{"compound": "CdZn2S2Se", "space_group": "P3m1", "method": "mBJ", "mean electron effective mass [m_e]": 0.24}
{"compound": "Mg1 O2 Zn1", "space_group": "Pmn2_1", "system": "+3% strain along [010], no Poisson relaxation", "method": "mBJ", "mean electron effective mass [m_e]": 0.41}
{"compound": "Be2 Mg1 O5 Zn2", "space_group": "Cm", "method": "GLLB-SC", "mean electron effective mass [m_e]": 0.43}
{"compound": "Al2SeS", "system": "sheet, +3% biaxial strain in its plane", "method": "r²SCAN+D4", "remark": "doubtful", "mean electron effective mass [m_e]": 0.48}
{"compound": "N2 Si1 Zn1", "space_group": "R3m", "system": "P = 10 GPa", "method": "DFT (r2SCAN)", "remark": "doubtful", "mean electron effective mass [m_e]": 0.28}
{"compound": "vacancy-ordered double perovskite Cs2TeCl6", "space_group": "Fm-3m", "system": "-1% biaxial strain in the (001) plane", "method": "DFT (PBEsol)", "mean electron effective mass [m_e]": 0.60}
{"compound": "TaNb2SbO10", "space_group": "P4mm", "method": "DFT (PBE)", "mean electron effective mass [m_e]": 0.38}
{"compound": "K2 Nb1 O6 Ta1", "space_group": "P4mm", "system": "(001) in-plane biaxial strain of -1%", "method": "DFT (PBE)", "remark": "doubtful", "mean electron effective mass [m_e]": 0.42}
{"compound": "Br1 Cs2 I1", "space_group": "P4/mmm", "method": "DFT (PBE)", "mean electron effective mass [m_e]": 0.38}
{"compound": "Bi1 Nb1 O4", "space_group": "P-4m2", "method": "DFT (PBEsol)", "remark": "doubtful", "mean electron effective mass [m_e]": 0.71}
{"compound": "thortveitite-type Mg2As2O7", "method": "DFT (r2SCAN)", "mean electron effective mass [m_e]": 0.42}
{"compound": "hexagonal ZnS", "method": "DFT (PBEsol)", "mean electron effective mass [m_e]": 0.17, "lab value": "electron mass 0.28 m_e (experimental value quoted from Madelung's 1992 compilation)"}